1. δ-YH2 in Fm-3m: RPBE lattice parameter along the a axis 5.246 Å [measured: a = 5.205 Å (CaF2 type)]
2. half-Heusler CoTiSb: HSEsol calculated minimum direct band gap 2.51 eV
3. RbCuZrS3 in Cmcm: MS2 lattice parameter along the a axis 3.749 Å, lattice constant b 14.756 Å, unit-cell edge length c 9.759 Å [measured: a = 3.76 Å (single crystal, 293 K, single-crystal X-ray diffraction, on the paper's own axes)]
4. EuIr2Si2 in I4/mmm: HSEsol lattice parameter along the a axis 4.066 Å, unit-cell edge length c 10.168 Å [measured: a = 4.084, c = 10.111 Å (300 K, synchrotron powder diffraction)]